When a sheet of ZrSnS4 [P21/m] (2 layers) is calculated with HISS, the computed energy gap is 2.5 eV. We ran r2SCAN+SOC on TiSn₂S₂Se₄ [C2/m, No. 12] (remark: doubtful: the gap is so narrow that the bands may be crossed or inverted) and found that its computed energy gap is 0.1 eV. When the (11-20) surface of La2Zr3Zn2 [R3m] (10.2 Å film) is calculated with r2SCAN, the computed energy gap is 0.0 eV. We ran optB88-vdW on LaY₄P₅ [Immm, No. 71] and found that its computed energy gap is 0.0 eV. When the (110) surface of Co₃Pt₅ [P4/mmm, No. 123] (film 3.8 angstroms in thickness) is calculated with HSE06, the computed energy gap is 0.0 eV. We ran HSEsol on the (010) surface of Ag2HgSiS3Te [Cm] (4.0 Å film) and found that its computed energy gap is 2.4 eV. When the (100) surface of sodium iodate (NaIO₃) [Pnma, No. 62] (film 9.6 angstroms in thickness) is calculated with HSE06, the computed energy gap is 5.1 eV. We ran HSE06 on the (110) surface of Hf4IrAu [P4/mmm] (9.1 Å film) and found that its computed energy gap is 0.0 eV. When the (0001) surface of EuHg3 [P63/mmc] (7.6 Å film) is calculated with PBEsol (remark: not the ground state), the computed energy gap is 0.0 eV. When the (110) surface of MgY3Pd2CuAl2 [Amm2] (7.5 Å film) is calculated with HSE06, the computed energy gap is 0.0 eV. When the (110) surface of Pb₃Se₂Te [P2/m, No. 10] (film 7.6 angstroms in thickness) is calculated with mBEEF, the computed energy gap is 1.0 eV. When the (100) surface of BaMg₂Sn₂ [P4/nmm, No. 129] (film 4.9 angstroms in thickness) is calculated with HSE06, the computed energy gap is 0.0 eV. When V₅InC₂ [Immm, No. 71] is calculated with PBEsol, the computed energy gap is 0.0 eV. When the (101) surface of Sc₅PtAu₄ [P4/mmm, No. 123] (film 6.6 angstroms in thickness) is calculated with HSE06, the computed energy gap is 0.0 eV. We ran r2SCAN on the (112̄0) surface of Cd₃Hg₂SeTe₄ [R3m, No. 160] (film 6.8 angstroms in thickness) and found that its computed energy gap is 1.5 eV. We ran PBEsol on the (101) surface of Ba₄SrZn₅ [P4/mmm, No. 123] (film 11.6 angstroms in thickness) and found that its computed energy gap is 0.0 eV. When the (110) surface of calcium pyrotantalate (Ca₂Ta₂O₇) [C2/m, No. 12] (film 16.3 angstroms in thickness) is calculated with HSE12+SOC, the computed energy gap is 6.1 eV. We ran N12 on Sn₂Ge₅C [Pm, No. 6] and found that its computed energy gap is 0.0 eV. We ran PBEsol on the (111) surface of NbMo [Fd3̄m, No. 227] (film 11.1 angstroms in thickness) and found that its computed energy gap is 0.0 eV. When the (101̄0) surface of wurtzite cadmium telluride (film 15.8 angstroms in thickness) is calculated with PBE0@PBE, the computed energy gap is 2.5 eV. Measurements on CdTe (P63mc) find a band gap of 1.47 eV (film, UV-Vis absorption). We ran HSE06 on CuSnSb2 [I-42d] and found that its computed energy gap is 0.0 eV. When the (100) surface of TiTaNb [I4mm] (6.5 Å film) is calculated with PBEsol, the computed energy gap is 0.0 eV. We ran HSE06 on LaNi₂GeSb [P4/nmm, No. 129] and found that its computed energy gap is 0.0 eV. We ran revM06 on CuInSnTe2Se2 [P1] and found that its computed energy gap is 2.6 eV.